DFT results

DFT (PBEsol) run on Ta3 V2 W1 (Cmmm, #65) (remark: without LO-TO splitting) finished: highest phonon wavenumber at q = 0 (without LO–TO splitting) = 242 cm^-1
DFT (r2SCAN) run on Al2 In1 P2 Sb1 (P3m1, #156) (remark: without LO-TO splitting) finished: highest phonon wavenumber at q = 0 (without LO–TO splitting) = 414 cm^-1
DFT (PBEsol) run on rutile HfO2 (P42/mnm), -2% biaxial strain in the (001) plane (remark: without LO-TO splitting) finished: highest phonon wavenumber at q = 0 (without LO–TO splitting) = 836 cm^-1 [experiment: unstrained HfO2 (P21/c): highest zone-centre phonon 773 cm⁻¹ (Raman scattering)]
DFT (PBEsol) run on N1 Sc2 (P6₃mc, #186), under biaxial strain of +1.2% in the (112̄0) plane (remark: without LO-TO splitting) finished: highest phonon wavenumber at q = 0 (without LO–TO splitting) = 470 cm^-1